DFT results

* AgLa5 [P4/mmm, #123], +1% (110) biaxial strain: PET-OMat-S (machine-learned potential) V/N 34.2 A^3/atom
* Hf2Al [I4/mcm]: OFR2 V/N 19.8 A^3/atom
* ordered Al0.5In0.5N [P-4m2, #115]: PET-MAD-S 1.6 (machine-learned potential) V/N 12.8 A^3/atom
* NiBaS3 [P6_3/mmc, #194]: r2SCAN V/N 21.7 A^3/atom
* Pd5Fe4 [I4/mmm, #139]: MACE-MPA-0 (machine-learned potential) V/N 14.2 A^3/atom
* ilmenite-type NiMnO3, -1% (0001) biaxial strain: HSE06 V/N 9.3 A^3/atom
* TiW2Nb2C5 [P3m1, #156]: r2SCAN V/N 10.9 A^3/atom
* Pb3S2Br2 [C2/m, #12]: PBEsol V/N 31.9 A^3/atom
* ordered Ge0.3Si0.7 [Imm2, #44], uniaxial strain ε = +1% along [010]: r2SCAN+rVV10 V/N 20.9 A^3/atom
* Ag4CsRbP2 [I-4m2, #119]: AM05 V/N 32.0 A^3/atom
* Pb3Sr2BaSe4S2 [C2, #5]: HSE06 V/N 30.2 A^3/atom
* AlB4N3P2 [R3m, #160]: r2SCAN V/N 9.1 A^3/atom
* epsilon-Fe2N-type tungsten hemicarbide: PBEsol V/N 12.3 A^3/atom
* ordered Sn2Te2.5S0.5 [C2/m, #12]: rVV10 V/N 31.8 A^3/atom
* Tl2CaBr4 [C2/m, #12]: PBEsol V/N 33.2 A^3/atom
* wurtzite boron monophosphide: PBEsol V/N 11.5 A^3/atom; vs experimental value: BP (F-43m): volume = 11.68 Å³/atom (diffraction)